Formula & Symmetry & experiment & Method & Calculated band gap [eV] \\
\hline
triclinic STeTl & P1 & - & PBEsol & 0.3 \\
hcp Au & P6₃/mmc & Au (Fm-3m): band gap 0 eV (a metal, no gap) & HSE12s & 0.0 \\